crystal & space group & case & observed & functional & remark & result \\
\hline
CsTlClBr & P4mm & - & - & GGA-PBE & - & formation energy from the elements -1.48 eV atom⁻¹ \\
W2MoS6O3 & Cmmm & - & - & GGA-PBEsol & - & distance from oxygen to the furthest atom in its first coordination sphere 1.885 Å \\
cristobalite-type boron arsenate & I-4 & - & - & AM05 & - & arithmetic mean of the Voigt and Reuss shear moduli 40.12 GPa; polycrystalline Young's modulus (Hill) 96.70 GPa; elastic stiffness c11 114.2 GPa; elastic stiffness c12 -7.45 GPa; elastic stiffness c13 47.78 GPa \\
SnGeO4 & Pmn21 & - & - & GGA-PBE & doubtful & direction-averaged optical dielectric constant 4.860; directionally averaged long-wavelength refractive index 2.204 \\
NdS & Fm-3m & - & volume 23.33 Å³/atom (diffraction) & r2SCAN meta-GGA & - & mean atomic volume 24.0 A^3/atom \\
iron platinum & Pm-3m & - & FePt (P4/mmm): formation enthalpy -0.238 eV per atom (give or take 0.02) & SevenNet-0 (machine-learned potential) & not the ground state & formation energy from the elements -0.11 eV atom⁻¹ \\
Ta5NbN3 & Cm & +2% (001) biaxial strain & - & GGA-PBE & - & near-Fermi-level density of states (DOS, window half-width ≈ 0.2 eV) 0.379 states/eV per atom; E_strain 14.07 meV per atom; average in-plane stress (tensile positive) 8.659 GPa \\
ordered TaW0.5Mo0.5Se4 & P3m1 & - & - & PBE+D3(BJ) & - & near-Fermi-level density of states (DOS, window half-width ≈ 0.4 eV) 0.352 states/eV per atom \\